Ba3 O4 Zn1 [No. 167] was studied in DFT-r2SCAN, where its density equals 6.03 g/cm³, its energy above competing phases equals 27 meV/atom and its cohesive energy equals 4.87 eV/atom.

Within r2SCANh, aluminate sodalite Ca4Al6O12Te is found to have a theoretical least direct gap of 4.26 eV, a density of 2.79 g/cm³ and an energy above competing phases of -3 meV/atom.

Ca1 Li1 Pd1 [No. 62] was studied in DFT-r2SCAN, where its density equals 4.07 g/cm³, its energy above competing phases equals 23 meV/atom, its cohesive energy equals 3.06 eV/atom and its states at Fermi level equals 0.36 per eV per atom.

Within r2SCAN+rVV10, Au1 Sb3 [No. 166] is found to have a bulk modulus of 79 GPa.

Within r2SCAN+rVV10, the (100) surface of HfGeTe3 [Pnma] is found to have a surface energy of 0.25 J/m2.

O8 Sn1 Ti3 [No. 3] was studied in DFT-r2SCAN, where its lattice thermal conductivity in its best direction at 300 K by the Boltzmann equation in r2SCAN equals 9.53 W/(m K).

Ho5 Pt2 Te2 [No. 63] (temperature: 300, mass of: Ho, mass: 16.0) was studied in Boltzmann equation in r2SCAN, with Ho's mass set to 16 (remark: without scattering by electrons; metallic, and in good metals electrons carry most of the heat; the lattice part leaves out scattering by electrons, so may be too high), where its lattice thermal conductivity along b at 300 K by the Boltzmann equation in r2SCAN, with one element's mass changed equals 2.02 W/(m K) and its lattice thermal conductivity along c at 300 K by the Boltzmann equation in r2SCAN, with one element's mass changed equals 1.75 W/(m K).

Within DFT-r2SCAN, Co1 Mn1 P1 [No. 62] is found to have a mean ε2 of the transitions between bands from 800 to 2500 nm of 32.2, a mean absorption of a small sphere in water from 700 to 1350 nm of 3.8 μm² per μm³ and a mean absorption of a small sphere in water from 400 to 700 nm of 13.2 μm² per μm³.

Al1 V1 [No. 123] was studied in Meep, on r2SCAN, where its wire-grid extinction ratio at 248 nm equals 27.1 dB and its wire-grid transmittance at 248 nm equals 44 %.

Ho3 O6 V1 [No. 148] was studied in DFT-r2SCAN, where its free path beyond which half of the heat is carried at 300 K by the Boltzmann equation in r2SCAN equals 31.2 nm and its share of the heat-carrying phonons' scattering that is by four-phonon collisions at 300 K by the Boltzmann equation in r2SCAN equals 2.7 %.

Within DFT-HSE06, O6 Ta1 Te1 Tl1 [No. 149] is found to have a theoretical least direct gap of 2.49 eV.

Cu2CdGeSeS3 [Cm] was studied in ensemble Monte Carlo (on r2SCAN's valleys corrected by HSE06), where its fall of the electrons' velocity between the field of its maximum and twice that field equals 26 %, its maximum drift velocity of electrons equals 1.61 10⁷ cm/s, its field at which electrons reach 90% of their maximum velocity equals 17 kV/cm, its electron mobility along the field by Monte Carlo equals 1100 cm²/(V s), its field at the electrons' peak velocity equals 24 kV/cm and its mean energy of electrons at 100 kV/cm equals 0.549 eV.

Within DFT-r2SCAN, C1 Ga1 V2 [No. 194] is found to have a ratio of the second-greatest to the greatest of the three principal plasma energies of 1, a share of sunlight that a flat surface absorbs of 48 %, a transmittance of daylight through a film 10 nm thick of 20 %, a plasmonic quality −ε1/ε2 at 633 nm of 0.00, a reflectance at 633 nm of 48 % and a contrast of the reflectance between polarisations at 633 nm of 6 points.

Al1 O6 Y3 [No. 36] was studied in DD-r2SCANH with spin-orbit coupling, where its theoretical band gap equals 7.35 eV.

SrZnAs2O7 [P21/c] was studied in DFT-r2SCAN, where its bulk modulus equals 62 GPa.

Within r2SCANh, huanzalaite (magnesium wolframate) is found to have a formation energy of -2.64 eV/atom. Experiment gives it a formation enthalpy of -345.2 kcal/mol (298 K).

Ag2 Si1 Te4 Zn1 [No. 82] was studied in r2SCAN with the gap of HSE06, with independent particles, where its highest principal long-wave refractive index equals 2.94 and its energy of the single oscillator that stands for its dispersion equals 3.9 eV.

Within DFT-r2SCAN, a Fe1 Ge1 Mn2(1 1 1) slab [No. 216] is found to have a surface energy of 1.70 J/m2.

Within DFT-r2SCAN, Al3 Ge3 Y1 [No. 186] is found to have a formation energy of -0.35 eV/atom.

Within OFR2, Mn1 Ta2 [No. 139] is found to have a theoretical band gap of 0.00 eV.

MgHgGe2P4 [I-4] (temperature: 300) was studied in DFT-HSE06, where its lattice thermal conductivity along c at 300 K by the Boltzmann equation in HSE06 equals 6.54 W/(m K).

Within r2SCAN+rVV10, Al1 In2 Sb3 [No. 119] is found to have a volume of 32.7 Å³/atom.

Within DFT-r2SCAN, Ba3(BO3)As [P63/mmc] is found to have a volume of 23.1 Å³/atom. In the lab, it shows a volume of 22.50 Å³/atom (diffraction).

Within DFT-r2SCAN, F1 Nd1 Te1 [No. 129] is found to have a formation energy of -2.91 eV/atom.